With DFT-PBEsol, we obtain for Li3As (P63/mmc) a C13 of 2.81 GPa, a C33 of 94.33 GPa, a C44 of 22.12 GPa, a ν (Hill average) of 0.164, a longitudinal wave velocity of the polycrystalline aggregate of 5.557 km/s and a polycrystalline shear wave velocity of 3.522 km/s. With DFT (r2SCAN), we obtain for AgAl5 (P2/m, monoclinic) (remark: without LO-TO splitting) an ω_max(Γ) of 332 cm-1. With DFT (LDA), we obtain for HfPd2In (Fm-3m) (remark: without LO-TO splitting) an ω_max(Γ) of 160 cm-1. Calculations on T2-MgAl2C2 (P-3m1, trigonal) with SCAN yield an electron band mass of 0.36 m0. With HSE06@PBE, we obtain for cubic rubidium sulphide (+2.25% uniaxial deformation along [001]) a theoretical lowest direct bandgap of 3.242 eV. With DFT-PBEsol, we obtain for TlYS2 (R-3m) (on the lattice of KYS2) a lowest ω_opt(Γ) (< 0 if imaginary) of 52.71 cm-1. Calculations on Au2BiSn (P-6m2, hexagonal) with DFT-PBEsol yield a bulk modulus of 90 GPa. Calculations on SnGeSSe (R3m) (-1.5% biaxial strain in the (0001) plane) with PET-OMat-S (machine-learned potential) yield a volume of 24.6 Å^3/atom. Calculations on fluorite-type PtSn2 with DFT-PBE yield a density of states N(E) averaged over approximately EF ± 0.2 eV of 0.362 states/eV per atom and an average Fermi velocity of 8.881 10⁵ m/s. Calculations on TaTiWC3 (I4mm, tetragonal) with DFT (r2SCAN) yield a volume of 10.6 Å^3/atom. Calculations on BaSr3F8 (Pm-3m) with PET-OMAD-S (machine-learned potential) yield a Voigt–Reuss–Hill shear modulus of 30.90 GPa, an E_VRH of 80.31 GPa, a highest Gamma-point phonon wavenumber of the calculated cell of 349.3 cm-1, a ΔE_mix vs. Fm-3m SrF2 and Fm-3m BaF2 of 12.67 meV per atom, a ν (Hill average) of 0.299 and a longitudinal wave velocity of the polycrystalline aggregate of 4.868 km/s. In the lab, unstrained Cu2O (Pn-3m) shows a density of 6.1 g/cm³. Calculations on cuprite (dicopper oxide) ((001)-plane biaxial strain: +0.5%) with DFT-PBEsol yield a density ρ of 6.263 g/cm3, a mean nearest-neighbor separation of 1.833 angstrom, a shortest bond length from O to its first coordination sphere of 1.833 angstrom, a maximum distance from O to its first-shell neighbors of 1.833 angstrom and a strain along the (001) plane normal of -0.896 %. Calculations on WTaAl2 (P4/mmm, tetragonal) with DFT (r2SCAN) (remark: without LO-TO splitting) yield an ω_max(Γ) of 332 cm-1. With DFT (r2SCAN), we obtain for ZrScN2 (P4/mmm, tetragonal) (SL with (m, n) = (1, 1)) a density of states N(E) averaged over approximately EF ± 0.4 eV of 0.213 states/eV per atom. Calculations on Ge5C (I-4m2, tetragonal) with DFT-PBEsol yield a bulk modulus of 87 GPa. In experiments on unstrained MgO (Fm-3m), the volume is 9.33 Å³/atom (298 K, diffraction). With DFT-PBEsol, we obtain for MgO (Fm-3m) (-0.8% uniaxial strain along [001]) a volume of 9.3 Å^3/atom. In the lab, Ag2O (Pn-3m) at ambient pressure shows a volume of 17.50 Å³/atom (diffraction). With SevenNet-0 (machine-learned potential), we obtain for cubic argentous oxide (under an applied pressure of 3 GPa) a volume of 18.0 Å^3/atom. Measurements on unstrained BN (F-43m) find a volume of 5.91 Å³/atom (diffraction). Calculations on w-boron nitride ((11-20)-plane biaxial strain: -1.6%) with GFN1-xTB (tight binding) yield a volume of 5.7 Å^3/atom. Calculations on D022 tantalum trialuminide (I4/mmm, tetragonal) with rev-vdW-DF2 yield a density of states N(E) averaged over approximately EF ± 0.2 eV of 0.157 states/eV per atom and an average Fermi velocity of 3.443 10⁵ m/s. With DFT (r2SCAN), we obtain for TaSiC2 (P-4m2, tetragonal) (remark: doubtful: it includes the strain energy of another functional's geometry) an E_f of -0.06 eV per atom. Calculations on RuPtAgGa (F-43m, cubic) with rVV10 yield an E_f of 0.04 eV per atom. With DFT-PBEsol, we obtain for AuAg2Sn (P-3m1) a bulk modulus of 100 GPa. Experimentally, Pd2In3 (P-3m1) has a = 4.53, c = 5.5 Å (D5_13 type). Calculations on Pd2In3 (P-3m1, trigonal) with DFT-PBEsol yield a unit-cell edge length a of 4.529 angstrom, a lattice parameter c of 5.527 angstrom, a density ρ of 9.425 g/cm3 and a mean nearest-neighbor separation of 2.741 angstrom. Experiment gives unstrained Zr2Ni (I4/mcm) a volume of 18.32 Å³/atom (diffraction). Calculations on Zr2Ni (I4/mcm, tetragonal) (+1.2% uniaxial deformation along [100]) with DFT-PBEsol yield a volume of 17.7 Å^3/atom. Calculations on VW (Pm-3m, cubic) with PW91 yield a density of states N(E) averaged over approximately EF ± 0.4 eV of 0.806 states/eV per atom and a mixing energy relative to V and W in the Im-3m structure of -80.61 meV per atom. Calculations on BeZnS2 (P-4m2, tetragonal) with DFT-PBE yield an E_f of -0.91 eV per atom. Experimentally, CaC2 (P-1) at ambient pressure has a volume of 16.32 Å³/atom (diffraction). Calculations on calcium acetylide-I (I4/mmm, tetragonal) (under an applied pressure of 10 GPa) with RPBE yield a volume of 14.5 Å^3/atom. Calculations on rock-salt niobium(IV) carbide (Fm-3m, cubic) with DFT-PBEsol yield an electron mean free path (EMFP) at 300 K of 4.095 nm. Calculations on rock-salt lead(II) selenide (Fm-3m, cubic) with DFT-PBE (remark: doubtful) yield a highest Gamma-point phonon wavenumber of the calculated cell of 82.16 cm-1. Calculations on cubic aluminium phosphide with WC yield a hole eff. mass (directional harmonic avg.) of 0.345 m0. With DFT-PBEsol, we obtain for In2Cu (P-3m1, trigonal) a lowest ω_opt(Γ) (< 0 if imaginary) of 57.12 cm-1. With DFT-PBE, we obtain for NbSiC2 (P3m1) a theoretical bandgap energy of 0.00 eV.